chalcopyrite zinc silicon diarsenide ((001) plane strained biaxially by -2%) was studied in PBEsol (remark: doubtful), where its mean electronic relative permittivity equals 12.98 and its long-wavelength refractive index (mean over directions) equals 3.603. Measurements on unstrained ZnSiAs2 (I-42d) find an electronic permittivity of 10.475 (along c) and a refractive index of 3.1 (experimental value quoted from a compilation).

Within PBEsol, hexagonal GaN (gallium mononitride) (space group P63/mmc) is found to have a mean electronic relative permittivity of 9.421 and a long-wavelength refractive index (mean over directions) of 3.069. Measurements on GaN (hexagonal, P63mc) find a refractive index of 2.4. Measurements on GaN (wurtzite, P63mc) find an electronic permittivity of 5.35 (high-frequency).

orthorhombic ordered Sn0.5Ge0.5O2 (space group Cmmm) (+0.75% [010] uniaxial strain) was studied in PBE (remark: doubtful), where its mean electronic relative permittivity equals 4.902.

Within PBEsol, orthorhombic ordered In0.4Al0.6P (space group Imm2) ((100) plane strained biaxially by +2%) (remark: doubtful) is found to have a mean electronic relative permittivity of 9.439.

Within PBE, AlN (aluminium nitride) is found to have a mean electronic relative permittivity of 4.474. As measured, it has an electronic permittivity of 4.6.

rock-salt lithium chloride ((001) plane strained biaxially by +1%) was studied in LDA, where its mean electronic relative permittivity equals 3.082, its long-wavelength refractive index (mean over directions) equals 1.756 and its birefringence (extraordinary less ordinary index) equals -0.003. Measurements on unstrained LiCl (NaCl type, Fm-3m) find a refractive index of 1.662 (at 589 nm, 291 K). Measurements on unstrained LiCl (rocksalt, Fm-3m) find an electronic permittivity of 2.7 (long-wavelength electronic).

2H-zinc monoselenide (+1% [0001] uniaxial strain) was studied in PBEsol (remark: doubtful), where its mean electronic relative permittivity equals 7.347 and its long-wavelength refractive index (mean over directions) equals 2.711. In the lab, unstrained ZnSe (F-43m) shows an electronic permittivity of 5.9 and a refractive index of 2.4 (mean value).

Within r2SCAN, β-trisilicon tetranitride (space group P63/m) (starting from the P63/m structure) is found to have a mean electronic relative permittivity of 4.038. In experiments on Si3N4 (P63/m), the electronic permittivity is 4.

rhombohedral PbHgS2 (space group R3m) was studied in PBE+D3(BJ) (remark: doubtful), where its mean electronic relative permittivity equals 17.70 and its long-wavelength refractive index (mean over directions) equals 4.207.

Within PBE, tetragonal SnO2 (tin(IV) oxide) (space group P42/nmc) is found to have a mean electronic relative permittivity of 5.229 and a long-wavelength refractive index (mean over directions) of 2.287. As measured, SnO2 (P42/mnm) has a refractive index of 2 (at 589 nm). As measured, SnO2 (rutile, P42/mnm) has an electronic permittivity of 4.

tetragonal HfGeO4 (hafnium germanate) (space group P-4m2) was studied in PBEsol+U (remark: doubtful), where its mean electronic relative permittivity equals 5.910 and its long-wavelength refractive index (mean over directions) equals 2.431.

Within PBEsol, CsCl-type CsI (space group Pm-3m) is found to have a mean electronic relative permittivity of 3.503, a long-wavelength refractive index (mean over directions) of 1.872 and a birefringence (extraordinary less ordinary index) of 0.000. Experimentally, it has an electronic permittivity of 3.02 (290 K) and a refractive index of 1.84 (at 420 nm, Na-activated scintillator).

Within r2SCAN, GaP (gallium monophosphide) (in the AlP lattice) is found to have a mean electronic relative permittivity of 9.447, a long-wavelength refractive index (mean over directions) of 3.074 and a birefringence (extraordinary less ordinary index) of 0.000. Measurements on unstrained GaP (zinc blende, F-43m) find a refractive index of 3.452 (at 545 nm). Measurements on unstrained GaP (zincblende, F-43m) find an electronic permittivity of 9.04.

Within LDA, orthorhombic perovskite barium metatitanate is found to have a mean electronic relative permittivity of 6.300 and a long-wavelength refractive index (mean over directions) of 2.510. Experimentally, BaTiO3 (Amm2) has a refractive index of 2.395 (orthorhombic, at 589 nm, least principal value). Experimentally, BaTiO3 (P4mm) has an electronic permittivity of 5.76 (square of refractive index).

tetragonal ordered Ba0.5Sr0.5TiO3 (space group P4/mmm) was studied in PBEsol, where its mean electronic relative permittivity equals 6.580 and its long-wavelength refractive index (mean over directions) equals 2.565. When Ba0.5Sr0.5TiO3 (alloy, Pm-3m) is measured, the electronic permittivity is 5.48 (298 K, square of refractive index, film deposited at 50% OMR, refractive index squared) and the refractive index is 2.45 (film, at 470 nm, 298 K).

Within PBE, w-boron nitride (space group P63mc) (+1% [0001] uniaxial strain) is found to have a mean electronic relative permittivity of 4.559. As measured, unstrained BN (cubic) has an electronic permittivity of 4.5 (polycrystal, 298 K, hot-pressed compact of crystallites, infrared reflectivity oscillator analysis).

cubic Ba2AlTaO6 (barium aluminum tantalate) (space group Fm-3m) was studied in PBEsol, where its mean electronic relative permittivity equals 4.712, its long-wavelength refractive index (mean over directions) equals 2.171 and its birefringence (extraordinary less ordinary index) equals 0.000.

Within LDA, cubic CsAu (caesium auride) (space group Pm-3m) (-2.25% [111] uniaxial strain) (remark: doubtful) is found to have a mean electronic relative permittivity of 7.335 and a long-wavelength refractive index (mean over directions) of 2.708.

Within PBEsol, stannite CuZn2GaS4 (-1.5% [001] uniaxial strain) (remark: doubtful) is found to have a mean electronic relative permittivity of 7.168 and a long-wavelength refractive index (mean over directions) of 2.677.

cubic RbBr (rubidium bromide) (space group Pm-3m) ((001) biaxial strain, ε∥ = +2%, ε⊥ = 0) was studied in PBEsol+D3(BJ), where its mean electronic relative permittivity equals 3.050, its long-wavelength refractive index (mean over directions) equals 1.746 and its birefringence (extraordinary less ordinary index) equals -0.003. As measured, unstrained RbBr (Fm-3m) has a refractive index of 1.53 (wavelength region 1-8 um, derived from dielectric constant). As measured, unstrained RbBr (phase not stated) has an electronic permittivity of 2.34 (squared refractive index extrapolated from visible to infinite wavelength).

Within PBEsol, tetragonal HgF2 (mercury difluoride) (space group P42/mnm) (remark: doubtful) is found to have a mean electronic relative permittivity of 3.318 and a long-wavelength refractive index (mean over directions) of 1.821.

zinc-blende BP (space group F-43m) was studied in LDA, where its mean electronic relative permittivity equals 9.159, its long-wavelength refractive index (mean over directions) equals 3.026 and its birefringence (extraordinary less ordinary index) equals 0.000. As measured, BP (F-43m) has an electronic permittivity of 8.2 (zinc-blende) and a refractive index of 3.1 (zincblende, 300 K).

monoclinic Sc3InAl2N6 (space group Cm) ((001) plane strained biaxially by +0.75%) was studied in PBEsol (remark: doubtful), where its mean electronic relative permittivity equals 8.593 and its long-wavelength refractive index (mean over directions) equals 2.931.

Within PBE, vacancy-ordered double perovskite rubidium hexabromotellurate(IV) (space group Fm-3m) is found to have a mean electronic relative permittivity of 3.757, a long-wavelength refractive index (mean over directions) of 1.938 and a birefringence (extraordinary less ordinary index) of 0.000.

Within PBE, B1 lead monotelluride (uniaxial [001] strain of +1.5%, laterally clamped) (remark: doubtful) is found to have a mean electronic relative permittivity of 26.39 and a long-wavelength refractive index (mean over directions) of 5.137. In experiments on unstrained PbTe (Fm-3m), the electronic permittivity is 32.8 and the refractive index is 5.5 (infrared, over 3.5-40 um).

Within PBE+D3(BJ), CdI2-type nickel(IV) oxide ((0001) plane strained biaxially by +0.75%) (remark: doubtful) is found to have a mean electronic relative permittivity of 13.48.

Within PBE, cubic Ba2ZnMoO6 (space group Fm-3m) (under 12 GPa) is found to have a mean electronic relative permittivity of 5.358, a long-wavelength refractive index (mean over directions) of 2.315 and a birefringence (extraordinary less ordinary index) of 0.000.

Within PBE, orthorhombic InAl2PAs2 (space group Imm2) ((010) plane strained biaxially by +2.4%) (remark: doubtful) is found to have a mean electronic relative permittivity of 10.74 and a long-wavelength refractive index (mean over directions) of 3.278.

Within r2SCAN, sphalerite (zinc monosulfide) is found to have a mean electronic relative permittivity of 5.430, a long-wavelength refractive index (mean over directions) of 2.330 and a birefringence (extraordinary less ordinary index) of 0.000. When it is measured, the electronic permittivity is 5.13 (cubic) and the refractive index is 2.4 (β). When ZnS (wurtzite, P63mc) is measured, the size of the birefringence is 0.02.

Within LDA, NaMgP (space group P63mc) (remark: doubtful) is found to have a mean electronic relative permittivity of 7.474 and a long-wavelength refractive index (mean over directions) of 2.734.

Within PBEsol, trigonal ordered In0.5Al0.5N (space group P3m1) (remark: doubtful) is found to have a mean electronic relative permittivity of 6.387.

Within PBEsol, rock-salt rubidium chloride is found to have a mean electronic relative permittivity of 2.392, a long-wavelength refractive index (mean over directions) of 1.546 and a birefringence (extraordinary less ordinary index) of 0.000. In experiments on it, the electronic permittivity is 2.2 (low temperature) and the refractive index is 1.465 (at 10000 nm).